{"formula": "Al2CO", "sg": "I-42d", "xc": "GAM", "cell volume per atom [Å3/atom]": 11.4}
{"formula": "Ta₅Nb₄Pd intermetallic", "sg": "P4/mmm, #123", "xc": "GGA-PBEsol", "cell volume per atom [Å3/atom]": 17.3}
{"formula": "CaY3", "sg": "P-6m2", "xc": "r²SCAN", "cell volume per atom [Å3/atom]": 35.4}
{"formula": "WSi₃O₈", "sg": "C222, #21", "xc": "SOGGA11", "cell volume per atom [Å3/atom]": 9.6}
{"formula": "Ag₂Al₂Se₃S", "sg": "C2, #5", "xc": "GGA-PBEsol", "cell volume per atom [Å3/atom]": 23.1}
{"formula": "K₂SrCr₂O₈ (potassium strontium chromium oxide)", "sg": "R3̄m, #166", "xc": "GGA-PBEsol", "cell volume per atom [Å3/atom]": 14.7}
{"formula": "Mn₂CoS₆ (manganese cobalt sulfide)", "sg": "C2/m, #12", "xc": "r2SCAN+rVV10", "cell volume per atom [Å3/atom]": 17.5}
{"formula": "KInSbH", "sg": "R3m", "xc": "PET-OMat-S (machine-learned potential)", "cell volume per atom [Å3/atom]": 30.1}
{"formula": "ordered CuS₀.₅Te₀.₅", "sg": "P4mm, #99", "xc": "rev-vdW-DF2", "cell volume per atom [Å3/atom]": 19.3}
{"formula": "Ca₂La₂Pd₂CuAg", "sg": "Cm, #8", "xc": "PET-OMat-S (machine-learned potential)", "cell volume per atom [Å3/atom]": 25.6}
{"formula": "Li₅Sc₃ intermetallic", "sg": "Cmmm, #65", "xc": "HSE12s", "cell volume per atom [Å3/atom]": 21.6}
{"formula": "W2MoSeS3Te2", "sg": "Cm", "xc": "PET-OMAD-S+D3(BJ) (machine-learned potential)", "cell volume per atom [Å3/atom]": 18.9}
{"formula": "ordered Mg₀.₅Cd₀.₅Se", "sg": "Cm, #8", "xc": "r2SCAN+rVV10", "cell volume per atom [Å3/atom]": 27.2}
{"formula": "Cs₂Rb₂TeSe", "sg": "Imma, #74", "xc": "SevenNet-0 (machine-learned potential)", "cell volume per atom [Å3/atom]": 52.2}
{"formula": "Cu₄Al₃ intermetallic", "sg": "R3m, #160", "xc": "GGA-PBEsol", "cell volume per atom [Å3/atom]": 13.1}
{"formula": "NiFe intermetallic", "sg": "P4/nmm, #129", "experiment": "NiFe (P4/mmm): volume 11.49 Å³/atom (diffraction)", "xc": "GGA-PBEsol", "cell volume per atom [Å3/atom]": 10.8}